Within DFT (PBE), InTl (Fd-3m, no. 227) is found to have a volumetric mass density of 9.171 g/cm³, a mean nearest-neighbour distance of 3.444 angstrom and a unit-cell edge length a of 9.742 angstrom.

Bi2Y (Cmcm, no. 63) was studied in DFT (r2SCAN) (remark: doubtful), where its DOS near E_F (about ±0.2 eV) equals 0.450 states/eV per atom.

Within HSE06@PBE, Al2GaB3N6 (Cm, no. 8) (+3% uniaxial deformation along [100], cell otherwise fixed) is found to have a calculated direct gap E_g,dir of 5.314 eV.

When unstrained Si3N4 (P31c) is measured, the volume is 10.49 Å³/atom (diffraction). alpha-Si3N4 (-1% equibiaxial strain in (0001)) was studied in DFT (PBE), where its average volume per atom equals 11 Å³/atom.